Calculated properties

According to LDA, the (010) surface of Cs2ZrPAs [Immm] (10.7 Å film) has a calculated band gap of 0.0 eV.

According to PBE, ThCr2Si2-type BaCo2As2 has a unit cell dimension a of 3.989 Å, a unit-cell parameter c of 12.58 Å, a mass per unit volume of 6.720 g/cm³, an average distance from each atom to its closest neighbor of 2.550 Å and a minimum nearest-neighbour distance of 2.331 Å. Experiment gives it a = 3.952, c = 12.646 Å (single crystal, 295 K, single-crystal X-ray diffraction).

At the PBE level, neutral V_{Au} in B2 AuZn (supercell size: 32 atoms) shows a density of states within about 0.4 eV of the Fermi energy of 0.252 states/eV per atom.

At the r²SCAN level, BeTeO4 [I-4, No. 82] shows a unit cell dimension a of 4.911 Å and a unit-cell parameter c of 7.373 Å.